DFT results

* rock-salt ScS (Fm-3m), -0.75% uniaxial strain along [001]: SOGGA volume per atom 16.8 Å³ per atom; vs expt.: unstrained ScS (Fm-3m): volume 17.23 Å³/atom (diffraction)
* rhombohedral Al5In2As6P (#160): PET-OMAD-S (machine-learned potential) polycrystalline shear modulus in the Voigt-Reuss-Hill approximation 32.38 GPa, E_Hill 83.13 GPa, single-crystal elastic constant C11 113.8 GPa, single-crystal elastic constant C12 42.24 GPa, single-crystal elastic constant C13 34.88 GPa, single-crystal elastic constant C33 124.6 GPa
* tetragonal CuRh2Mg3 (#123): PET-OMAD-S (machine-learned potential) polycrystalline shear modulus in the Voigt-Reuss-Hill approximation 53.44 GPa, E_Hill 136.4 GPa, single-crystal elastic constant C11 145.7 GPa, single-crystal elastic constant C12 84.95 GPa, single-crystal elastic constant C13 74.24 GPa, single-crystal elastic constant C33 155.7 GPa
* TlSbBr6 (C2/m): PBEsol (remark: doubtful) harmonic mean of the directional hole effective masses 0.985 m0
* rhombohedral ordered In0.2Al0.8Sb (#160): DD-PBE0 theoretical smallest direct gap 1.294 eV
* monoclinic Ru3Co (#12): MACE-MPA-0 (machine-learned potential) volume per atom 13.3 Å³ per atom
* trigonal ordered Li3As0.5P0.5 (#164), superlattice period 2 + 2: PET-OMat-S (machine-learned potential) polycrystalline shear modulus in the Voigt-Reuss-Hill approximation 32.37 GPa, E_Hill 75.21 GPa, VRH Poisson's ratio 0.162, longitudinal wave velocity of the polycrystalline aggregate 6.338 km s⁻¹, transverse sound velocity vt of the polycrystalline aggregate 4.027 km s⁻¹, Debye temperature derived from elastic moduli 530.6 K
* tetragonal CuKO (#139), biaxially strained by +1.5% in the (001) plane: PBEsol (remark: without LO-TO splitting) top zone-centre optical mode 594 cm⁻¹
* monoclinic La3SbBiAs (#15), 1.5 GPa: r²SCAN volume per atom 33.1 Å³ per atom
* cubic CdNi4Sc (#216): PBEsol λ 0.142, electron MFP at room temperature 10.04 nm
* tetragonal KRbS (#131): PBEsol Debye temperature derived from elastic moduli 188.0 K
* cubic ordered W0.5Mo0.5 (#227): PBEsol E_f -0.01 eV/atom
* cubic Ir3ScC (#221): GAM E_f -0.09 eV/atom
* tetragonal PdZr2Ge (#123): LDA volume per atom 17.3 Å³ per atom
* orthorhombic CuPd3 (#47): PBEsol (remark: without LO-TO splitting) top zone-centre optical mode 231 cm⁻¹
* tetragonal Ru6Nb3TaLa2 (#107): HSE03 theoretical energy band gap 0.00 eV
* monoclinic Mo3S2SeTe3 (#8), 6 GPa: vdW-DF2 theoretical smallest direct gap 0.925 eV
* tetragonal La2MgSiO6 (#87): PBEsol volume per atom 10.9 Å³ per atom
* KClF (I4/mmm): r2SCAN+D4 volume per atom 21.6 Å³ per atom
* RbN3 (I4/mcm), on the lattice of CsN3: LDA theoretical energy band gap 3.75 eV
* tetragonal Zn2ZrCd (#123), with the lattice vectors of MgZrZn2: PBEsol density of states within about 0.2 eV of the Fermi energy 0.427 states/eV per atom, average vF 6.196 10⁵ m/s, direction-averaged Drude plasma frequency 5.327 eV, Drude ħω_p (ab-plane component) 5.349 eV, Drude plasma energy ħω_p along the c axis 5.283 eV, directionally averaged resistivity–mean free path product 12.08 10⁻¹⁶ Ω m²
* alpha-SnS: r²SCAN volume per atom 25.6 Å³ per atom; vs expt.: volume 24.54 Å³/atom (diffraction)
* Na3AuO (Pm-3m), +3% biaxial strain in the (001) plane, other dimensions held: PBEsol+D3(BJ) theoretical smallest direct gap 0.968 eV
* SnHfSiGeO7 (P1), -3.6% uniaxial strain along [001]: r²SCAN maximum distance from O to its first-shell neighbors 1.773 Å, mean transverse normal strain 0.961 %